Formula, Space group, System, Functional, Remark, Result, experiment
α-Sn (311), -, "film thickness: 12.0 Å, termination: H", AM05, -, ionization potential 4.61 eV, -
rhombohedral Ga2 Se1 Te1, "R3m, rhombohedral", "2D sheet, 2 ML", r2SCAN+D3(BJ), -, cleavage energy 0.27 J/m^2, -
orthorhombic Ta1 W1 (010), "Cmmm, orthorhombic", thickness t = 9.2 Å, MACE-MPA-0 (machine-learned potential), -, specific surface energy 2.77 J/m^2, -
rhombohedral C5 Si3 Ti2, "R3m, rhombohedral", "neutral missing Si atom (v_{Si}) (site 3 of 3), 40-site supercell", PBEsol, "doubtful: the cell, or its vacuum, may be too small for this result", mean radial displacement of the defect's first coordination shell (positive outward) 0.261 Å; maximum host-atom displacement 1.190 Å, -
orthorhombic C1 Hf1 N2 Nb2 (010), "Imm2, orthorhombic", thickness t = 8.8 Å, PBEsol, -, electron work function 2.95 eV, -
Br1 P1 Zn2, -, 2D sheet, PBEsol, -, cell length a 3.958 Å; height difference Δz between the highest and lowest atoms 3.625 Å, -
orthorhombic Fe1 P1 Ta1 (010), "Pnma, orthorhombic", thickness t = 5.3 Å, LDA, doubtful, average distance from each atom to its closest neighbor 2.288 Å; slab thickness between the outermost nuclei 3.768 Å; minimum interatomic distance 2.099 Å, -
monoclinic Ir4 Pd1 (100), "C2/m, monoclinic", thickness t = 4.0 Å, LDA, -, electronic density of states near the Fermi level (within about 0.2 eV) 1.853 states/eV per atom, -
trigonal C1 Cd1 Si1 Te1 (11-20), "P3m1, trigonal", thickness t = 7.7 Å, PBEsol, -, average distance from each atom to its closest neighbor 2.068 Å; slab thickness between the outermost nuclei 6.262 Å; minimum interatomic distance 1.740 Å, -
InBP2, P3m1, "(11-20) surface, 5.5 Å film", PBEsol, doubtful: it includes the strain energy of another functional's geometry, specific surface energy 0.36 J/m^2, -
trigonal S, "P3221, trigonal", -, revPBE+D3(BJ), -, hole effective mass (harmonic mean over directions) 0.691 m_0, -
trigonal Al1 Ga1 In1 N3, "P3m1, trigonal", -, PBEsol, -, volume 10.1 Å^3/atom, -
rhombohedral Al2 S1 Se1, "R3m, rhombohedral", "2D sheet, 3 ML", PBE+D3(BJ), doubtful, electron affinity χ 4.06 eV, -
Mo2CuNiAl8, P4/mmm, -, WC, doubtful: it includes the strain energy of another functional's geometry, formation energy referenced to the I4/mmm phases of MoCuAl4 and MoNiAl4 -14.86 meV per atom, -
tetragonal Bi2 Ga1 In1 (001), "P-4m2, tetragonal", thickness t = 19.2 Å, PBEsol, -, specific surface energy 0.30 J/m^2, -
monoclinic Ge1 N2 O1 Si1 (010), "Cc, monoclinic", thickness t = 11.3 Å, MACE-MPA-0 (machine-learned potential), -, specific surface energy 1.68 J/m^2, -
B2 CsCl (110), -, thickness t = 11.5 Å, PBEsol, -, theoretical smallest valence-to-conduction band gap at the same k-point 4.503 eV, bulk CsCl (Pm-3m): band gap 8.3 eV
WMoS4, -, "V substituting for Mo in a sheet, under +2% of biaxial strain in its plane, 16.7% V", PBE, -, height difference Δz between the highest and lowest atoms 3.087 Å; mean distance between the dopant and its 6 nearest neighbours 2.391 Å; areal strain based on area per atom 0.000 %, -
orthorhombic Nb1 Si4 Ti1 (110), "F222, orthorhombic", thickness t = 8.3 Å, PBEsol, -, specific surface energy 2.66 J/m^2, -
monoclinic Hf1 O4 Ti1, "Pc, monoclinic", -, GW (G0W0 from PBE), -, theoretical electronic band gap 4.69 eV, "Hf1 O4 Ti1 (orthorhombic, Pbcn): optical gap 3.42 eV (film, as deposited, indirect allowed transition, XPS Hf:Ti 0.48:0.52, optical absorption)"
orthorhombic Au1 Br1, "Fddd, orthorhombic", "S replacing Br (S_{Br}), +2% biaxial strain in the (110) plane, 1/16 doping", r²SCAN, -, total spin magnetic moment of the cell 1 μ_B; maximum site-projected spin moment 0.398 μ_B, -
α-Bi2Pd, "C2/m, monoclinic", -, r²SCAN, -, theoretical electronic band gap 0.00 eV, "band gap 0 eV (a metal, no gap)"
orthorhombic Ag2 Al5 Ni1 (110), "Pmm2, orthorhombic", thickness t = 4.7 Å, PBEsol, -, average distance from each atom to its closest neighbor 2.567 Å; slab thickness between the outermost nuclei 2.586 Å; minimum interatomic distance 2.405 Å, -
orthorhombic Si7 Sn1, "Amm2, orthorhombic", "Bi replacing Sn (Bi_{Sn}), 1/4 substitution", r²SCAN, -, energy of substitution 1.11 eV, -